Calculated properties

[MACE-MPA-0 (machine-learned potential)] cubic Co4ScSm (space group #216): enthalpy of formation = -0.2 eV/atom
[DFT (PBE)] monoclinic Al2GaInO6 (space group #8): enthalpy of formation = -2.3 eV/atom
[DFT (PBE)] Pb4SO3, sheet: enthalpy of formation = -0.8 eV/atom
[DFT (PBEsol)] orthorhombic NbO3Sr: enthalpy of formation = -3.0 eV/atom
[SevenNet-0 (machine-learned potential)] orthorhombic CoFeNi (space group #44): enthalpy of formation = 0.0 eV/atom
[PET-OMAD-S (machine-learned potential)] tetragonal CuAlTe2 (copper aluminum ditelluride) (space group #122): enthalpy of formation = -0.3 eV/atom
[DFT (LDA)] GaAlNP (space group P3m1) (remark: doubtful: it includes the strain energy of another functional's geometry): enthalpy of formation = -0.5 eV/atom
[DFT (r2SCAN)] monoclinic HfMoN5Ti2Zr (space group #8): enthalpy of formation = -1.6 eV/atom
[DFT (PBE)] monoclinic N5Sc4Y (space group #12) (remark: doubtful: it includes the strain energy of another functional's geometry): enthalpy of formation = -1.9 eV/atom
[MACE-MPA-0 (machine-learned potential)] orthorhombic Pb3Se2Te (space group #71): enthalpy of formation = -0.5 eV/atom
[PET-OMat-S (machine-learned potential)] monoclinic Bi2GeSb2SnTe8 (space group #3): enthalpy of formation = -0.1 eV/atom
[DFT (PBE)] hexagonal Ga2La (space group #191): enthalpy of formation = -0.7 eV/atom [measured: formation enthalpy = -208 kJ/mol, or -0.717 eV per atom (give or take 0.025, by direct synthesis calorimetry)]
[r2SCAN+rVV10] orthorhombic GeMgSbY2 (space group #26) (remark: doubtful: it includes the strain energy of another functional's geometry): enthalpy of formation = -0.9 eV/atom
[DFT (PBE)] Hf2Ti2CN (space group Cmmm): enthalpy of formation = -1.0 eV/atom
[DFT (PBEsol)] Cu3TaSe2S2 (space group Cmm2): enthalpy of formation = -0.6 eV/atom
[SevenNet-l3i5 (machine-learned potential)] monoclinic AlGaO3 (space group #8): enthalpy of formation = -2.4 eV/atom
[DFT (PBE)] triclinic Br5Cs4HfI7Zr (space group #1) (remark: doubtful: it includes the strain energy of another functional's geometry): enthalpy of formation = -1.9 eV/atom
[SevenNet-0 (machine-learned potential)] SnGeSb2Se2Te3 (space group Cm): enthalpy of formation = -0.2 eV/atom
[DFT (PBE)] monoclinic AlInO3 (space group #12) (remark: doubtful: it includes the strain energy of another functional's geometry): enthalpy of formation = -2.3 eV/atom
[LAK] wurtzite magnesium oxide (space group #186) (remark: doubtful: it includes the strain energy of another functional's geometry): enthalpy of formation = -2.9 eV/atom [measured: MgO (Fm-3m): formation enthalpy = -601.7 kJ/mol (298 K, Kubaschewski thermochemical tables)]
[DFT (PBE)] tetragonal zirconium oxysulfide (remark: doubtful: it includes the strain energy of another functional's geometry): enthalpy of formation = -2.5 eV/atom
[rev-vdW-DF2] ZrTiGe2Si2 (space group F222) (remark: doubtful: it includes the strain energy of another functional's geometry): enthalpy of formation = -0.5 eV/atom
[DFT (LDA)] tetragonal GaNO4 (space group #82) (remark: doubtful: it includes the strain energy of another functional's geometry): enthalpy of formation = -0.9 eV/atom
[rSCAN] W3TiSi2C6 (space group P31m) (remark: doubtful: it includes the strain energy of another functional's geometry): enthalpy of formation = 0.2 eV/atom